Formula & Symmetry & Case & Functional & Remark & Result & observed \\
\hline
HgMgTe2 & R3m & (11-20) surface, 6.9 Å film & DFT-r2SCAN & - & mean distance to the nearest neighbour 2.765 Å; distance between the film's outermost nuclei 5.087 Å; shortest distance between two atoms 2.739 Å & - \\
Rb$_2$Mn$_3$S$_4$ & C2/m & neutral Rb$_\text{i}$, 36 atoms/cell & mBEEF & not the ground state & net spin moment of the cell 59 μB; largest spin moment on one atom 4.388 μB & - \\
WMo$_6$ & I4/mmm & - & DFT-r2SCAN & - & volume 16 Å³/atom & - \\
Ga$_2$Al$_3$P$_2$Sb$_3$ & R3m & neutral V$_\text{P}$ (site 2 of 2), 40 atoms/cell & DFT-HSE06 & - & calculated widest gap near the Fermi level 0.257 eV; calculated gap between filled and empty levels 0.000 eV & - \\
Y$_2$LuScS$_6$ & C2/m & - & DFT-r2SCAN & - & density 4.557 g/cm³; mean distance to the nearest neighbour 2.619 Å; lattice constant a 12.23 Å; lattice constant b 3.739 Å; lattice constant c 9.415 Å; β of the conventional cell 92.78 ° & - \\
Pt5S4Se6 & P3m1 & neutral Se-on-Pt antisite (site 2 of 5), 60-atom cell & r²SCAN+D3(BJ) & - & mean outward shift of the defect site's first shell of neighbours 0.136 Å; largest shift of a host atom 0.171 Å & - \\
NbCr$_3$C$_4$ & Pm$\bar{3}$m & - & DFT-PBEsol & - & density 6.722 g/cm³; mean distance to the nearest neighbour 2.093 Å; mean distance from Nb to its 6 nearest neighbours 2.093 Å; mean distance from Cr to its 6 nearest neighbours 2.093 Å & - \\
BaAlSiH & P3m1 & - & DFT-HSE06 & - & lattice constant a 4.306 Å; lattice constant c 5.215 Å; density 3.835 g/cm³; mean distance to the nearest neighbour 2.140 Å; mean distance from Ba to its 3 nearest neighbours 2.575 Å & a = 4.309 Å (powder) \\
Ti$_3$Zn$_2$Ga & P4/mmm & - & DFT-PBEsol & - & energy of formation -0.3 eV/atom & - \\
Zr$_2$TiN$_2$(100) surface & C2/m & t$_{film}$ = 9.2 Å & DFT (LDA) & doubtful: it includes the strain energy of another functional's geometry & surface energy 2.9 J/m2 & - \\
VRu$_3$(111) surface & Pm$\bar{3}$m & t$_{film}$ = 10.8 Å & DFT-PBEsol & - & calculated band gap 0.0 eV & - \\
Zr$_2$S$_3$ & C2/m & neutral V$_\text{S}$ (site 2 of 2), 30 atoms/cell & HSE12 & - & density of states within about 0.4 eV of the Fermi level 0.253 states/eV per atom & - \\
CoNiCu & P4mm & - & DFT-PBEsol & - & elastic constant C13 170.0 GPa; elastic constant C33 270.9 GPa; elastic constant C44 132.0 GPa; largest spin moment on one atom 1.684 μB; Poisson's ratio (Hill average) 0.313; longitudinal speed of sound in a polycrystal 5.921 km/s & - \\
K$_2$NaNbSe$_4$ & - & (100) film, thickness ≈ 12 Å, indices referred to the ordered cell, S substituted for the outermost Se & DFT-PBEsol & - & mean distance to the nearest neighbour 2.652 Å; height between the outermost atoms 10.33 Å; distance from a replaced site to the nearest atom of the rest of the film 2.261 Å & - \\
Pt4S3Te5 & P3m1 & neutral S vacancy (site 1 of 3), 36-atom cell, from the pure elements & HSE06+D3(BJ) & doubtful: it includes the strain energy of another functional's geometry & defect formation energy 2.0 eV & - \\
BaGeP$_2$ & I$\bar{4}$2d & neutral V$_\text{Ge}$, 32 atoms/cell & DFT-HSE06 & - & calculated widest gap near the Fermi level 0.481 eV; calculated gap between filled and empty levels 0.118 eV & - \\